DFT results

## BiSbSe3, sheet
GGA-PBE results
electron affinity: 5.01 eV

## PbSrTi2O6 in Amm2, No. 38
GGA-PBEsol results
electron effective mass: 0.71 m_0

## YNbO4 in P-4m2, No. 115
GGA-PBEsol results
atomic volume: 11.2 Å³/atom
expt.: YNbO4 (C2/c): volume 12.22 Å³/atom (diffraction)

## Mn2SO6 in P4_2/mnm, No. 136
PBE+U results
largest local spin magnetic moment μ_spin: 3.850 μB

## Ta3Nb5N8 in Imm2, -1.2% uniaxial strain along [001]
PET-OMAD-S (machine-learned potential) results
strain energy Es: 2.050 meV/atom
σ_uniaxial (tensile > 0): -5.196 GPa

## PtAg in P6_3/mmc, No. 194, with the lattice vectors of CoAg
GGA-PBE results
remark: doubtful
DOS near EF (about ±0.2 eV): 0.337 states/eV per atom

## CaCdSn2 in P4/mmm, No. 123, under biaxial strain of +1.2% in the (001) plane
PET-OMat-S (machine-learned potential) results
strain energy Es: 1.793 meV/atom
mean in-plane stress σ∥ (positive = tensile): 0.844 GPa

## W6Ir5Pt in Pmm2, No. 25, external pressure of 2.5 GPa
r²SCAN results
unit-cell edge length a: 2.757 angstrom
cell parameter along the b axis: 13.38 angstrom
unit-cell parameter c: 4.846 angstrom
mass per unit volume: 20.99 g/cm^3
mean distance to the closest neighbouring atom: 2.717 angstrom
shortest Ir–neighbor distance in the first coordination shell: 2.692 angstrom

## IrNiSi4 in R-3m, No. 166, external pressure of 2.5 GPa
r²SCAN results
DOS near EF (about ±0.2 eV): 0.181 states/eV per atom

## Pt
GFN1-xTB (tight binding) results
atomic volume: 17.3 Å³/atom
expt.: volume 15.09 Å³/atom (diffraction)

## ZrTiO4 in C2/m, No. 12
GGA-PBE results
atomic volume: 13.1 Å³/atom

## NbSn3S8, sheet, biaxial strain ε∥ = -1%
GGA-PBE results
DOS near EF (about ±0.2 eV): 0.362 states/eV per atom
strain energy Es: 2.258 meV/atom
avg. in-plane σ2D (tension > 0): -0.877 N/m